DFT results

| Formula | Symmetry | Functional | Remark | Result | experiment |
|---|---|---|---|---|---|
| tetragonal cerium dicarbide | - | vdW-DF-cx | - | local spin moment on Ce 0.00 μB | ordered moment 1.74 μB (for Ce, 5 K, neutron powder diffraction) |
| CuHg(SeO3)2 | P21/c | LAK | - | volume 15.3 A^3/atom | volume 14.51 Å³/atom (293 K, diffraction) |
| EuCdGeS4 | Ama2 | r2SCAN+rVV10 | - | enthalpy of formation -1.16 eV atom⁻¹ | - |
| OsTe2 | Pa-3 | HSE06 | - | calculated direct gap Eg^dir 0.69 eV | - |
| AlB2-type NbB2 | P6/mmm | r2SCAN0 | - | enthalpy of formation -0.82 eV atom⁻¹ | formation enthalpy -246.9 kJ/mol (hexagonal) |
| Cu3Au-type ScPt3 | - | r2SCAN | - | enthalpy of formation -1.12 eV atom⁻¹ | formation enthalpy -380 kJ/mol |
| Heusler Ru2MnGa | Fm-3m | optB86b-vdW | in its own antiferromagnetic order | magnetic moment 0.00 Bohr magnetons per atom | - |
| FeV2O4 | Fd-3m | r2SCAN+D3 | D3 may have made this false | rigidity modulus μ of the isotropic aggregate 66.4 GPa; Young's modulus (isotropic average) 180 GPa; isotropic Poisson ratio ν 0.357; stiffness matrix element C11 292 GPa; stiffness matrix element C12 170 GPa; stiffness matrix element C13 170 GPa | - |
| beta-GaS | P63/mmc | PBEsol | - | enthalpy of formation -0.66 eV atom⁻¹ | formation enthalpy -194.1 kJ/mol (298 K) |
| EuZnGeS4 | Fddd | r2SCAN+D4 | - | volume 22.4 A^3/atom | volume 23.04 Å³/atom (296 K, diffraction) |
| B1 zirconium carbide | - | HSE06+D3 | - | cell parameter a 4.644 Å | a = 4.695 Å (NaCl (B1) type) |
| zvyagintsevite (Pd3Pb) | - | optB86b-vdW | - | enthalpy of formation -0.29 eV atom⁻¹ | formation enthalpy -118 kJ/mol, or -0.307 eV per atom (give or take 0.032, by direct synthesis calorimetry) |
| L21 Ni2NbAl | - | B3LYP | - | enthalpy of formation -0.50 eV atom⁻¹ | - |
| livingstonite (HgSb4S8) | - | PBE0 | of the electrons alone, at long wavelengths | refractive index 2.63; optical birefringence 0.371 | - |
| GdIn3 | Pm-3m | PBE | - | enthalpy of formation -0.44 eV atom⁻¹ | - |
| C15 ZrV2 | - | revPBE | - | magnetic moment 0.00 Bohr magnetons per atom | - |
| CaTaO2N | Pmc21 | PBE+D3 | - | cell parameter a 7.794 Å; b-axis length 5.552 Å; unit cell dimension c 5.667 Å | - |
| CaZn2P2 | P-3m1 | HSEsol | - | enthalpy of formation -0.81 eV atom⁻¹ | - |
| sphalerite zinc selenide | - | r2SCANh | - | volume 22.7 A^3/atom | volume 22.76 Å³/atom (diffraction) |
| dhcp lanthanum | P63/mmc | LAK | - | cell parameter a 3.917 Å; unit cell dimension c 12.924 Å | a = 3.77, c = 12.159 Å (hexagonal) |
| yellow-phase cesium tin iodide | Pnma | RPBE | - | volume 53.5 A^3/atom | volume 43.59 Å³/atom (300 K, diffraction) |
| orthorhombic silicon disulfide | Ibam | B3LYP | it relaxed far from the starting structure | cell parameter a 9.670 Å; b-axis length 16.685 Å; unit cell dimension c 5.639 Å | a = 5.564 Å (structure determination, on the paper's own axes) |
| Rb3Ta2AsS11 | Cc | vdW-DF2 | - | cell parameter a 15.091 Å; b-axis length 13.208 Å; unit cell dimension c 9.910 Å; beta 99.58 degrees | - |
| SrCu2O2 | I41/amd | r2SCAN+D3 | - | volume 14.3 A^3/atom | - |